DFT results

We ran MEAM (force field) on Ni₉Fe₂Mn (Cmmm) (biaxial ε_∥ = -1.5%, (100) plane) and found that its strain-induced change in total energy is 5.339 meV/atom and its direction-averaged in-plane stress σ_ip (positive for tension) is -5.129 GPa. We ran MACE-MPA-0 (machine-learned potential) on Ga₂In₃N₄As (R3m) and found that its cell volume per atom is 16.5 Å3/atom. We ran PET-OMat-S (machine-learned potential) on TaHfSi₄ (F222) and found that its lowest optical phonon frequency at Γ (imaginary shown as negative) is 122.0 1/cm. When AuHf₂ (I4/mmm) (biaxial ε_∥ = +3%, (001) plane) is calculated with WC, the cell volume per atom is 20.4 Å3/atom. Experimentally, unstrained AuHf2 (I4/mmm) has a volume of 20.19 Å³/atom (diffraction). We ran SevenNet-l3i5+D3(BJ) (machine-learned potential) on a 2D sheet of BiSbI₆ (both in-plane lattice constants changed by +0.8%) (remark: without LO-TO splitting) and found that its maximum zone-center phonon frequency (no LO-TO splitting) is 141 1/cm. We ran vdW-DF-C09 on Si₂Ge₂C (Cm) (remark: doubtful) and found that its density of states N(E) averaged over approximately E_F ± 0.2 eV is 0.071 states/eV per atom. When Ga₆Fe₆Zr (Immm) is calculated with DFT-PBE, the cell volume per atom is 13.9 Å3/atom. When CuNi₃ (Cmmm) is calculated with DFT-PBE, the net magnetic moment μ is 0.34 μ_B/atom. When Ga₂In₂PSb₃ (Amm2) is calculated with r²SCAN+D3(BJ), the calculated energy gap is 0.00 eV. We ran vdW-DF2 on AlTlLi₂ (Fm-3m) and found that its bulk modulus K is 25 GPa. We ran PBE+D3(BJ) on TaWS₃Se (Pm) and found that its formation energy from the elements is -0.95 eV/atom. We ran LDA+U on MnCd₄S₅ (R3m) (biaxial ε_∥ = -3%, (0001) plane) and found that its net magnetic moment μ is 0.50 μ_B/atom. When HfCoP (Pnma) is calculated with DFT-PBE, the formation energy from the elements is -1.14 eV/atom. We ran PET-MAD-S 1.6 (machine-learned potential) on CSi9 (R3m) and found that its isotropic shear modulus μ (Hill approximation) is 60.50 GPa, its Hill Young's modulus E_H is 150.8 GPa, its elastic stiffness constant C11 is 172.2 GPa, its elastic stiffness constant C12 is 58.53 GPa, its elastic stiffness constant C13 is 51.90 GPa and its elastic stiffness constant C33 is 228.3 GPa. When Na2O (Fm-3m) (+2.4% uniaxial strain along [111]) is calculated with GW (G0W0@PBE), the calculated smallest valence-to-conduction band gap at the same k-point is 3.391 eV. When PtW (P4/mmm) is calculated with DFT-r2SCAN, the lowest optical phonon frequency at Γ (imaginary shown as negative) is 104.9 1/cm. We ran DFT-PBEsol on chalcopyrite CuBS₂ (biaxial ε_∥ = +1.2%, (001) plane) and found that its lowest optical phonon frequency at Γ (imaginary shown as negative) is 94.98 1/cm, its average high-frequency dielectric constant is 8.512 and its orientationally averaged refractive index in the long-wavelength limit is 2.917. We ran DFT-PBEsol on InAl₂AsBi₂ (Cm) and found that its bulk modulus K is 47 GPa. When Pd is calculated with DFT-PBE, the cell volume per atom is 15.3 Å3/atom. Measurements on it find a volume of 14.71 Å³/atom (diffraction). We ran DFT-PBE on PtScSb (F-43m) (constrained to the YPtSb lattice) and found that its calculated energy gap is 0.16 eV. When ZrGeO4 (P-4m2) is calculated with GW (G0W0@PBE), the calculated energy gap is 1.81 eV. We ran PBE+D3(BJ) on Bi₃SbSe₆ (R-3m) and found that its cell volume per atom is 27.7 Å3/atom. When PdLa (Cmcm) is calculated with DFT-PBEsol, the cell volume per atom is 24.5 Å3/atom. We ran SevenNet-l3i5 (machine-learned potential) on Ag₂NaPS₄ (I-42m) and found that its bulk modulus K is 38 GPa. We ran DFT-r2SCAN on GaYN₂ (P3m1) (+2.4% biaxial (0001) strain at constant perpendicular cell length) and found that its calculated smallest valence-to-conduction band gap at the same k-point is 1.117 eV. When Ni₄B₃ (C2/c) is calculated with DFT-PBEsol, the density of states N(E) averaged over approximately E_F ± 0.4 eV is 0.447 states/eV per atom. We ran PBE+D3(BJ) on ReMoP₂Cl₂ (P-6m2) (P = 1 GPa) and found that its lattice parameter a is 2.975 Å, its c-axis length is 12.70 Å, its calculated density is 7.083 g cm⁻³, its average nearest-neighbor distance ⟨d_NN⟩ is 2.497 Å, its min. P–1NN distance is 2.459 Å and its maximum distance from P to its first-shell neighbors is 2.459 Å. We ran PBE+U on Mg3NiAs2O9 (C2/m) and found that its largest local spin magnetic moment μ_spin is 1.820 μB. When a 2D sheet of HfSiTe is calculated with optB88-vdW (remark: doubtful), the density of states N(E) averaged over approximately E_F ± 0.2 eV is 0.296 states/eV per atom. When Sc₂LuLaO₆ (Pm) is calculated with SevenNet-0+D3(BJ) (machine-learned potential), the lowest optical phonon frequency at Γ (imaginary shown as negative) is 38.96 1/cm. When NbOS (Cmmm) (P = 3 GPa) is calculated with PET-OMAD-S (machine-learned potential), the cell volume per atom is 14.9 Å3/atom. When YLaO₃ (P3m1) is calculated with HSE06@PBE (remark: doubtful), the calculated energy gap is 5.91 eV.